Calculations on orthorhombic distrontium copper trioxide [Immm] (under biaxial strain of +1.5% in the (001) plane) with PBEsol yield a calculated band gap of 0.00 eV. Measurements on unstrained Sr2CuO3 (single-chain cuprate, Immm) find a band gap of 1.5 eV.
Calculations on trigonal HfZr$_{2}$O$_{6}$ [P$\bar{3}$m1] with PBEsol yield a calculated band gap of 3.39 eV.
Calculations on trigonal TaNbMo$_{2}$P$_{4}$ [P3m1] with AM05 yield a calculated band gap of 0.00 eV.
With LDA, we obtain for double perovskite MgBa$_{2}$TeO$_{6}$ a calculated band gap of 1.69 eV.
Calculations on MgCd5Te6 [P3m1] with HSE06@PBE yield a calculated band gap of 1.69 eV.
Calculations on trigonal CdZnO$_{2}$ [P3m1] with B3LYP+D4 yield a calculated band gap of 1.85 eV.
Calculations on trigonal SnSSe [P$\bar{3}$m1] with HSE06@PBE yield a calculated band gap of 1.38 eV. Experimentally, SnSSe (alloy, P-3m1) has a band gap of 1.59 eV (nanostructure, diffuse reflectance).
With PBEsol, we obtain for cubic BaTaO$_{3}$ [Pm$\bar{3}$m] (+3% biaxial strain parallel to (111), zero out-of-plane strain) a calculated band gap of 0.00 eV.
Calculations on hexagonal Sr$_{2}$TlAsI$_{2}$ [P$\bar{6}$m2] (under biaxial strain of +2.25% in the (0001) plane) with GW (G0W0 from PBEsol) yield a calculated band gap of 1.07 eV.
Calculations on orthorhombic bismuth antimonate [Cmmm] with r2SCAN yield a calculated band gap of 1.34 eV.
With HSE06@PBE, we obtain for rhombohedral Sr$_{2}$SiCO$_{6}$ [R32] a calculated band gap of 5.13 eV.
Calculations on monoclinic SnSiO$_{4}$ [C2] with r2SCAN yield a calculated band gap of 3.59 eV.
Calculations on hexagonal gallium mononitride [P6$_{3}$/mmc] (pressurized to 1.5 GPa) with LDA yield a calculated band gap of 1.49 eV. As measured, GaN (hexagonal) at ambient pressure has a band gap of 3.4 eV (298 K, direct, approximate).
Calculations on cubic caesium tin bromide (+2.4% biaxial strain parallel to (111), zero out-of-plane strain) with HSE06 yield a calculated band gap of 0.86 eV.
With PBE, we obtain for Nb4ZrN5 [R-3m] (at 6 GPa) a calculated band gap of 0.00 eV.
Calculations on AlB2-type lutetium diboride [P6/mmm] (under biaxial strain of -1.5% in the (0001) plane) with r2SCAN yield a calculated band gap of 0.00 eV.
Calculations on trigonal GeSnO$_{4}$ [P312] with r2SCAN yield a calculated band gap of 3.13 eV.
With PBEsol+SOC, we obtain for orthorhombic Al$_{4}$PAs$_{3}$ [Amm2] (fixed Ga$_{4}$PAs$_{3}$ cell) a calculated band gap of 1.14 eV.
With optB88-vdW, we obtain for InGa2AlSe6 [R3] (-3% uniaxial strain along [0001]) a calculated band gap of 0.00 eV.
Calculations on galena (lead sulphide) with GW (G0W0 from PBE) yield a calculated band gap of 0.82 eV. Experiment gives PbS (Fm-3m) a band gap of 0.42 eV (300 K).
Calculations on rhombohedral Mg$_{2}$SnGeO$_{6}$ [R3] with vdW-DF-cx yield a calculated band gap of 3.00 eV.
Calculations on monoclinic Au$_{2}$PdInSn$_{4}$ [P2/m] with SCAN yield a calculated band gap of 0.00 eV.
Calculations on NaZnHF2 [Pmmm] (at 5 GPa) with HSE06@PBE yield a calculated band gap of 4.59 eV.
Calculations on a freestanding sheet of niobium(IV) selenide (+1% uniaxial strain along the shortest lattice vector) with PBEsol yield a calculated band gap of 0.00 eV.